{"compound": "Hf2NbN2", "space_group": "R3m", "method": "DFT (PBE)", "lattice constant a [Å]": 3.181, "lattice constant c [Å]": 22.96, "density [g/cm³]": 11.83, "mean distance to the nearest neighbour [Å]": 2.240}
{"compound": "ScAlO₃", "space_group": "Cm, no. 8", "system": "uniaxial strain ε = -2.4% along [001]", "observed": "unstrained ScAlO3 (perovskite, Pnma): density = 4.28 g/cm³", "method": "DFT (PBEsol)", "lattice constant a [Å]": 12.70, "lattice constant b [Å]": 3.109, "lattice constant c [Å]": 5.772, "density [g/cm³]": 3.626, "mean distance to the nearest neighbour [Å]": 1.858, "shortest distance from O to its first shell of neighbours [Å]": 1.779}
{"compound": "Zr2AlC MAX phase", "space_group": "P63/mmc", "system": "at 3 GPa", "observed": "Zr2AlC (P63/mmc) at ambient pressure: a = 3.323, c = 14.57 Å (powder XRD), density = 5.3 g/cm³ (theoretical density from lattice parameters)", "method": "DFT (PBE)", "lattice constant a [Å]": 3.291, "lattice constant c [Å]": 14.48, "density [g/cm³]": 5.415, "mean distance to the nearest neighbour [Å]": 2.467}
{"compound": "HfN", "space_group": "P6₃/mmc, no. 194", "observed": "HfN (NaCl type, Fm-3m): density = 13.6 g/cm³", "method": "DFT (PBE)", "lattice constant a [Å]": 3.160, "lattice constant c [Å]": 5.456, "density [g/cm³]": 13.55, "mean distance to the nearest neighbour [Å]": 2.278}
{"compound": "GeBiSbTe4", "space_group": "R-3m", "system": "+2% uniaxial strain along [1-100]", "method": "rVV10", "lattice constant a [Å]": 4.463, "lattice constant c [Å]": 82.62, "density [g/cm³]": 6.471, "mean distance to the nearest neighbour [Å]": 3.076, "shortest distance from Te to its first shell of neighbours [Å]": 3.061, "longest distance from Te to its first shell of neighbours [Å]": 3.327}
{"compound": "Ga₂PBi", "space_group": "R3m, no. 160", "method": "DFT (PBE)", "lattice constant a [Å]": 4.210, "lattice constant c [Å]": 20.99, "density [g/cm³]": 5.867, "mean distance to the nearest neighbour [Å]": 2.491, "shortest distance from Ga to its first shell of neighbours [Å]": 2.377, "longest distance from Ga to its first shell of neighbours [Å]": 2.798}
{"compound": "SnSi₅C₆", "space_group": "Pm, no. 6", "system": "+1.5% equibiaxial strain in (001)", "method": "DFT (PBEsol)", "lattice constant a [Å]": 5.565, "lattice constant b [Å]": 3.209, "lattice constant c [Å]": 7.721, "density [g/cm³]": 3.988, "mean distance to the nearest neighbour [Å]": 1.906, "shortest distance from C to its first shell of neighbours [Å]": 1.850}
{"compound": "ordered Sn₀.₂₅Si₀.₇₅O₂", "space_group": "C2/m, no. 12", "system": "-3% equibiaxial strain in (010)", "method": "DFT (r2SCAN)", "lattice constant a [Å]": 8.303, "lattice constant b [Å]": 5.773, "lattice constant c [Å]": 4.216, "density [g/cm³]": 5.441, "mean distance to the nearest neighbour [Å]": 1.767, "shortest distance from Sn to its first shell of neighbours [Å]": 1.977}
{"compound": "Zr₂Ti₂VN₅", "space_group": "R3̄m, no. 166", "system": "+1.6% equibiaxial strain in (0001)", "method": "DFT (PBEsol)", "lattice constant a [Å]": 3.111, "lattice constant c [Å]": 36.90, "density [g/cm³]": 6.429, "mean distance to the nearest neighbour [Å]": 2.163, "shortest distance from V to its first shell of neighbours [Å]": 2.114, "longest distance from V to its first shell of neighbours [Å]": 2.114}
{"compound": "YNiC₂", "space_group": "Amm2, no. 38", "system": "-2% equibiaxial strain in (001)", "observed": "YNiC2 (Amm2): a = 3.572, b = 4.507, c = 6.032 Å (single crystal, 320 K, single-crystal X-ray diffraction, on the paper's own axes)", "method": "DFT (r2SCAN)", "lattice constant a [Å]": 3.537, "lattice constant b [Å]": 4.400, "lattice constant c [Å]": 6.072, "density [g/cm³]": 6.033, "mean distance to the nearest neighbour [Å]": 1.817, "shortest distance from Ni to its first shell of neighbours [Å]": 1.920}
{"compound": "ordered Si₀.₅Ge₀.₅", "space_group": "C2/c, no. 15", "system": "under 0.5 GPa", "method": "DFT (r2SCAN)", "lattice constant a [Å]": 7.830, "lattice constant b [Å]": 7.829, "lattice constant c [Å]": 6.777, "density [g/cm³]": 3.942, "mean distance to the nearest neighbour [Å]": 2.374, "shortest distance from Si to its first shell of neighbours [Å]": 2.350}
{"compound": "ZrO₂", "space_group": "P4₂/nmc, no. 137", "system": "+2.4% equibiaxial strain in (001)", "observed": "unstrained ZrO2 (tetragonal, P42/nmc): a = 5.11 Å (face-centred fluorite-type cell), density = 6.1 g/cm³", "method": "DFT (PBEsol)", "lattice constant a [Å]": 3.673, "lattice constant c [Å]": 5.130, "density [g/cm³]": 5.913, "mean distance to the nearest neighbour [Å]": 2.099, "shortest distance from Zr to its first shell of neighbours [Å]": 2.099, "longest distance from Zr to its first shell of neighbours [Å]": 2.099}